DFT results

| compound | space group | system | method | remark | result | experimental value |
|---|---|---|---|---|---|---|
| HfGeSi2Te8 | P3m1 | - | r2SCAN | - | density 2.781 g/cm³; mean distance to the nearest neighbour 2.536 Å; lattice constant a 8.211 Å; lattice constant c 13.58 Å | - |
| tantala (Ta2O5) | Cmmm | +2.25% isotropic strain within the (001) plane | PBE | - | energy relative to the unstrained cell 22.42 meV/atom; mean in-plane stress, positive in tension 11.00 GPa | - |
| C15 HfNi2 | Fd-3m | - | r2SCAN | - | bulk modulus 194 GPa | - |
| Ti3HfO8 | Cmmm | -0.75% axial strain in the [010] direction | HSEsol | - | calculated band gap 3.41 eV | - |
| Na2O | Pn-3m | on the lattice of Ag2O | PBEsol | - | elastic constant C11 48.72 GPa; elastic constant C12 69.85 GPa; elastic constant C44 6.80 GPa | - |
| Al8Mo3 | C2/m | uniaxial [010] strain of -3%, laterally clamped | SevenNet-0 (machine-learned potential) | - | energy relative to the unstrained cell 6.619 meV/atom; uniaxial stress, positive in tension -4.818 GPa | - |
| MnInF4 | P-43m | - | revPBE | - | largest spin moment on one atom 4.426 μB | - |
| WVN2 | P4/mmm | at the lattice parameters of TiWN2 | PBE | - | density of states within about 0.2 eV of the Fermi level 0.755 states/eV per atom; mean Fermi velocity 4.107 10⁵ m/s; spin polarisation near the Fermi level 18.47 %; largest spin moment on one atom 1.145 μB | - |
| SrAl4O7 | C2/c | - | HSE06@PBE | - | calculated smallest direct gap 5.588 eV | SrAl4O7 (C2/c): optical gap 5.11 eV (powder, doped with 15% Dy3+, combustion synthesis, UV absorption) |
| Al5PAs4 | R3m | - | PBE | doubtful: it includes the strain energy of another functional's geometry | energy of formation -0.50 eV per atom | - |
| Co9NbTa2 | P-3m1 | - | PW91 | - | density of states within about 0.4 eV of the Fermi level 1.108 states/eV per atom | - |
| TiPbSr2O6 | P4/mmm | - | AM05 | - | elastic constant C13 76.58 GPa; elastic constant C33 296.3 GPa; elastic constant C44 65.83 GPa; Poisson's ratio (Hill average) 0.268; longitudinal speed of sound in a polycrystal 6.344 km/s; transverse speed of sound in a polycrystal 3.571 km/s | - |
| CoMgO2 | Pmn2_1 | - | MACE-MPA-0 (machine-learned potential) | not the ground state | volume 12.7 Å³ per atom | - |
| Zr2SnPtS8 | - | sheet | LDA | - | electron affinity 5.60 eV | - |
| ZrHfZn2O6 | P4/mmm | - | PBE | doubtful | density of states within about 0.2 eV of the Fermi level 0.229 states/eV per atom | - |
| Ni3Li2O3F2 | I4/mmm | - | r2SCAN | - | largest spin moment on one atom 1.610 μB | - |
| NiPt2Fe | P4/mmm | +2% axial strain in the [001] direction | EAM (force field) | - | volume 12.8 Å³ per atom | - |
| 2H-WS2 | P63/mmc | - | optB88-vdW | - | lowest optical phonon at the zone centre (negative if imaginary) 25.82 cm⁻¹ | - |
| hcp silver | P6_3/mmc | hcp (A3) input geometry | PBEsol | - | density 10.73 g/cm³; mean distance to the nearest neighbour 2.868 Å; lattice constant a 2.870 Å; lattice constant c 4.681 Å; shortest distance from Ag to another atom 2.868 Å | a = 2.93, c = 4.79 Å (diffraction); Ag (Fm-3m): density 10.5 g/cm³ (pure) |
| Sn2GeS6 | - | two-dimensional crystal | LDA | - | calculated band gap 1.11 eV | - |
| SnSi2C3 | P3m1 | - | revTPSS | - | volume 12.2 Å³ per atom | - |
| HfZrO4 | P-4m2 | +1% isotropic strain within the (001) plane | PBE | - | calculated band gap 4.09 eV | - |
| CuTa2 | P4/mmm | - | PW91 | - | density of states within about 0.2 eV of the Fermi level 0.625 states/eV per atom; mean Fermi velocity 4.522 10⁵ m/s; shear modulus (Hill average) 51.27 GPa; Young's modulus (Hill average) 140.2 GPa; elastic constant C11 249.1 GPa; elastic constant C12 141.3 GPa | - |
| TiLuO2S | P4/mmm | - | LAK | doubtful: it includes the strain energy of another functional's geometry | energy of formation -2.50 eV per atom | - |